We ran r²SCAN on Ga₄Al₂As₅P (P1) and found that its CBM effective mass is 0.18 m₀. When the (110) surface of zinc-blende SnC (F-43m) (5.4 Å film, hydrogen-capped) is calculated with HSE06@PBE, the IP is 5.15 eV. We ran r²SCAN on a neutral missing zinc atom (V(Zn)) (site 3 of 3) in Zn₆Te₅Se (P31m) (36-atom cell, from the pure elements) (remark: doubtful) and found that its defect formation energy is 2.55 eV. We ran r²SCAN on Zr₃WRu₂Si₃(010) (Amm2) (11.9 Å film) and found that its electronic DOS in a window of about ±0.2 eV centered on the Fermi energy is 0.586 states/eV per atom. When Ge₂Sn (P-3m1) is calculated with PBE, the a is 4.266 Å, the cell parameter along the c axis is 10.68 Å, the crystallographic density Dx is 5.208 g/cm3, the mean nearest-neighbour distance is 2.591 Å and the smallest separation between two non-hydrogen atoms is 2.512 Å. When a slab cut parallel to the (10-10) plane of Ta₂WN₃ (about 9 Å thick (on the ordered crystal's own axes), with P for the outermost N) is calculated with PBE, the work function Φ is 4.81 eV. We ran SCAN on bromine at the sulfur position (Br(S)) in Sb₂STe₂ (R3m) (1 in 7) and found that its theoretical widest DOS gap near the Fermi level EF is 0.340 eV and its theoretical gap between the highest occupied and lowest unoccupied levels is 0.000 eV. When lanthanum hexaboride (LaB₆) (Pm-3m) is calculated with r²SCAN, the V/N is 10.2 Å³ per atom. Measurements on it find a volume of 10.26 Å³/atom (diffraction). When vacancy-ordered double perovskite rubidium hexabromostannate(111) (12.3 Å film) is calculated with PBEsol, the theoretical energy gap is 1.41 eV. When a neutral missing silicon atom (V(Si)) in Ta₃NbSi₄C₈ (I-4m2) (32-atom cell, from the pure elements) is calculated with PBE (remark: doubtful: it includes the strain energy of another functional's geometry), the defect formation energy is 1.87 eV. We ran LDA on MnTiS2Br2 (Pmm2) and found that its electronic DOS in a window of about ±0.2 eV centered on the Fermi energy is 0.579 states/eV per atom, its near-EF spin polarization is -7.07 % and its largest local spin magnetic moment μ_spin is 4.080 μ_B. We ran PBEsol on CaCuP (P63/mmc) and found that its a is 3.987 Å and its cell parameter along the c axis is 7.799 Å. Experimentally, it has a = 4.056, c = 7.805 Å (powder XRD). When BaAg₂Ga (R-3m) is calculated with MACE-MPA-0 (machine-learned potential), the G_VRH is 16.38 GPa, the E_VRH is 42.24 GPa, the c11 is 72.31 GPa, the c12 is 30.56 GPa, the c13 is 13.90 GPa and the c33 is 49.68 GPa. When ordered InP₀.₅Sb₀.₅ (R3m) is calculated with PBEsol, the a is 4.366 Å, the cell parameter along the c axis is 21.52 Å, the crystallographic density Dx is 5.363 g/cm3, the mean nearest-neighbour distance is 2.613 Å and the shortest nearest-neighbor distance is 2.540 Å. When InAl₄P₃As₂(11-20) (R3m) (6.0 Å film) is calculated with PET-OMat-S (machine-learned potential), the specific surface energy is 0.76 J/m². When B2 TiZn(110) (8.8 Å film) is calculated with PBEsol, the work function Φ is 4.67 eV. We ran PBEsol on NaCl-type tin selenide(110) (6.3 Å film) and found that its work function Φ is 4.22 eV. In the lab, SnSe (Pnma) shows a work function of 3.9 eV. When FeNiB₂(010) (P2₁/m) (9.1 Å film) is calculated with r²SCAN (remark: doubtful), the specific surface energy is 3.11 J/m². When the (11-20) surface of α-LiAlO2 (R-3m) (5.6 Å film) is calculated with PBE, the IP is 6.03 eV. We ran PBE+D3(BJ) on wurtzite gallium phosphide(10-10) (6.7 Å film) and found that its E_vac − E_CBM is 3.77 eV. In the lab, GaP (F-43m) shows an electron affinity of 3.8 eV. We ran rev-vdW-DF2 on a 2D form of MoSeTe (P6₃mc) (2 layers) and found that its cleavage energy is 0.43 J/m². When PtNiAl₂(100) (Pmn2₁) (8.3 Å film) is calculated with PBE, the work function Φ is 4.74 eV. When NiCu₃ (C2/m) is calculated with PBEsol, the V/N is 11.0 Å³ per atom. When As substituting for O (site 3 of 3) in Sn3GeO8 (Immm) (1 in 16) is calculated with SevenNet-l3i5 (machine-learned potential), the substitution energy is 5.56 eV. We ran r²SCAN on BaSrZrTiO₆ (I-4) and found that its theoretical widest DOS gap near the Fermi level EF is 2.948 eV and its theoretical gap between the highest occupied and lowest unoccupied levels is 2.948 eV. We ran PBE+D3(BJ) on Hf4S4TeSe3 (Cm) and found that its V/N is 23.9 Å³ per atom. When CrB-type CaSi (Cmcm) is calculated with PBEsol, the formation energy is -0.58 eV per atom. As measured, it has a formation enthalpy of -99.21 kJ/mol (powder, 298 K, Knudsen effusion mass spectrometry and microbalance). When a neutral missing tantalum atom (V(Ta)) in TaWMo (I4mm) (27-atom cell, from the pure elements) is calculated with LDA (remark: doubtful: it includes the strain energy of another functional's geometry), the defect formation energy is 5.38 eV. When nitrogen at the oxygen position (N(O)) (next to 3 Ga) in GaAlO₃ (Cm) (5.56% N) is calculated with HSE06@PBE, the theoretical gap between the highest occupied and lowest unoccupied levels is 3.158 eV, the total magnetic moment per cell is 1 μ_B and the largest local spin magnetic moment μ_spin is 0.296 μ_B. When a neutral tin-on-zinc antisite defect (Sn(Zn)) (site 2 of 2) in Zn₂HfSnO₆ (R3) (40-atom cell) is calculated with PBE, the mean outward displacement of first-shell atoms from the defect site is 0.295 Å and the displacement d_max of the most displaced host atom is 0.298 Å. We ran RPBE on corundum-type indium sulfide(0001) (5.9 Å film) and found that its E_vac − E_CBM is 4.28 eV. We ran RPBE on the (10-10) surface of CoCu (P-3m1) (4.4 Å film) and found that its work function Φ is 4.48 eV.